Task: estimate the DFT-LDA result for Pt3Au (Cmmm).
Answer: calculated electronic band gap 0.00 eV

In the lab, Sn2S3 (Pnma) shows a band gap of 1.09 eV.
Q: What does rev-vdW-DF2 give for Sn2S3 (R-3)?
A: The calculated electronic band gap is 0.48 eV.

Task: estimate the DFT (PBEsol) result for La4Cu4O4SSe3 (P4mm) (-0.8% uniaxial strain along [110]).
Answer: calculated electronic band gap 1.47 eV

Task: estimate the r2SCAN0 result for SrLiAs (P63/mmc).
Answer: calculated electronic band gap 2.82 eV

Task: estimate the HSE06 hybrid DFT result for La4PdPS2 (P2/m).
Answer: calculated electronic band gap 0.00 eV

Q: What does vdW-DF give for Sr2ScCuO6 (Fm-3m)?
A: The calculated electronic band gap is 0.00 eV.

Experimentally, unstrained ZrS2 (P-3m1) has a band gap of 1.7 eV.
Q: What does rev-vdW-DF2 give for ZrS2 (P63mc) (+0.5% biaxial strain in the (0001) plane)?
A: The calculated electronic band gap is 0.89 eV.

Q: What does r2SCAN+rVV10 give for K4Ta3NbO12 (Im-3m) (+2% biaxial strain in the (111) plane)?
A: The calculated electronic band gap is 2.24 eV.

Q: What does M05-2X give for MgCdZn2Se4 (I-42m)?
A: The calculated electronic band gap is 4.74 eV.

Q: What does HSE06 hybrid DFT give for SiSTe (P2/m)?
A: The calculated electronic band gap is 0.00 eV.

Q: What does AM05+SOC give for AgNiO2 (C2/c)?
A: The calculated electronic band gap is 0.00 eV.

Q: What does GW (G0W0 from r2SCAN) give for C2N2S3 (Pnma)?
A: The calculated electronic band gap is 4.79 eV.

Task: estimate the HSE06 hybrid DFT result for In3GaAs2Sb2 (Pmm2) (+3% biaxial strain in the (001) plane, other dimensions held).
Answer: calculated electronic band gap 0.00 eV

Q: What does LAK give for AuBiO2 (P63/mmc)?
A: The calculated electronic band gap is 0.84 eV.

Q: What does AM05 give for HgZnSeTe (C2) (P1 order with 67% unlike pairs)?
A: The calculated electronic band gap is 0.17 eV.

Task: estimate the HSE06+D3 result for Bi4Te4SeS (P2/m) (-2.25% uniaxial strain along [010]).
Answer: calculated electronic band gap 0.79 eV

Q: What does v2-sregTM give for Ti2HfMoC4 (C2/m) (+1.5% biaxial strain in the (001) plane)?
A: The calculated electronic band gap is 0.00 eV.

In experiments on unstrained CuNbO3 (phase not stated), the band gap is 2.0 eV (approximate).
Task: estimate the GW (G0W0 from r2SCAN) result for CuNbO3 (P21/c) (+1% biaxial strain in the (001) plane).
Answer: calculated electronic band gap 1.30 eV

Q: What does DFT (PBEsol) give for NaTi2O4 (Fd-3m)?
A: The calculated electronic band gap is 0.00 eV.

Task: estimate the r2SCAN meta-GGA result for YNiAl4Sn2 (R-3m) (on the lattice of YNiAl4Ge2).
Answer: calculated electronic band gap 0.00 eV

Q: What does HSE06 hybrid DFT give for Y2TaNbO8 (P2) (on the lattice of In2TaNbO8)?
A: The calculated electronic band gap is 5.33 eV.

When In0.75Ga0.25P (P63mc) is measured, the band gap is 1.6 eV (nanostructure, 10 K, photoluminescence assigned to band-to-band emission).
Q: What does HSE06@PBE give for ordered In0.75Ga0.25P (Amm2) (+2.25% biaxial strain in the (001) plane, other dimensions held)?
A: The calculated electronic band gap is 0.99 eV.

Q: What does HSE06 hybrid DFT give for PdCuSn4 (P4/mmm)?
A: The calculated electronic band gap is 0.00 eV.

In experiments on unstrained As2S2Se (amorphous), the optical gap is 1.79 eV (298 K, photon energy where absorption coefficient is about 8 cm-1, optical transmission).
Q: What does HSE06+D3 give for As2S2Se (R-3m) (-0.75% biaxial strain in the (0001) plane)?
A: The calculated electronic band gap is 1.33 eV.